Simulation summary

[GFN1-xTB (tight binding)] B₃N₂P [I4̄m2], -2% biaxial strain in the (100) plane: volume = 7.5 A^3/atom
[PBEsol] hafnium tantalum carbide (Hf₂TaC₃) [P3̄m1]: volume = 11.7 A^3/atom
[revPBE] AgCuPt [F-43m]: volume = 17.7 A^3/atom
[r2SCAN+D3(BJ)] fcc Ca, at 6 GPa: volume = 33.7 A^3/atom [experimental value: Ca (Fm-3m) at ambient pressure: volume 43.34 Å³/atom (diffraction)]
[PBE] alpha-LiAlO₂: volume = 8.4 A^3/atom [experimental value: LiAlO2 (P41212): volume 10.43 Å³/atom (345 K, diffraction)]
[MACE-MPA-0 (machine-learned potential)] CaSi₂Ge₂ [P3̄m1]: volume = 21.2 A^3/atom
[PBEsol] rorisite (CaFCl): volume = 16.7 A^3/atom [experimental value: volume 17.23 Å³/atom (diffraction)]
[LDA] cubic elpasolite Cs₂NaYF₆: volume = 16.9 A^3/atom
[PET-OMat-S (machine-learned potential)] gamma′-TaCo₃: volume = 12.0 A^3/atom [experimental value: volume 12.36 Å³/atom (diffraction)]
[LDA] ScNi intermetallic [Pm3̄m]: volume = 14.6 A^3/atom [experimental value: volume 15.94 Å³/atom (diffraction)]
[PBE] ZB GaAs: volume = 23.7 A^3/atom [experimental value: volume 22.59 Å³/atom (diffraction)]
[LDA] β-SrCN2 [R-3m], +0.8% biaxial strain in the (0001) plane: volume = 16.5 A^3/atom [experimental value: unstrained SrCN2 (R-3m): volume 17.12 Å³/atom (293 K, diffraction)]